Simulation summary

rhombohedral ordered SnSe$_{0.2}$Te$_{0.8}$ (No. 166) (on the lattice of Pb5SeTe4) was studied in optB86b-vdW (remark: doubtful: the gap is so narrow that the bands may be crossed or inverted), where its calculated lowest direct bandgap equals 0.137 eV. rhombohedral Pb$_4$Se$_4$SnTe (No. 160) was studied in HISS, where its calculated lowest direct bandgap equals 0.701 eV. Measurements on Pb4Se4SnTe (alloy, Fm-3m) find a band gap of 0.14 eV (300 K, handbook value). orthorhombic GeO$_8$Ti$_2$Zr (No. 65) was studied in PBEsol0, where its calculated lowest direct bandgap equals 4.269 eV. Within SCAN, rhombohedral magnesium selenide (No. 160) is found to have a calculated lowest direct bandgap of 3.351 eV. As measured, MgSe (zinc blende, F-43m) has a band gap of 4.05 eV (300 K). orthorhombic ordered AlAs$_{0.25}$Sb$_{0.75}$ (No. 38) was studied in HSE06, where its calculated lowest direct bandgap equals 1.151 eV. Within PBEsol, rhombohedral F$_6$PbPd (No. 166) is found to have a calculated lowest direct bandgap of 1.695 eV. Within WC, zinc oxide (+2.25% shear strain between [0001] and [1-100]) is found to have a calculated lowest direct bandgap of 0.740 eV. Experimentally, unstrained ZnO (P63mc) has a band gap of 3.35 eV (300 K). rhombohedral Bi$_2$Ge$_2$S$_5$ (No. 160) was studied in HSEsol (remark: doubtful: the gap is so narrow that the bands may be crossed or inverted), where its calculated lowest direct bandgap equals 0.313 eV.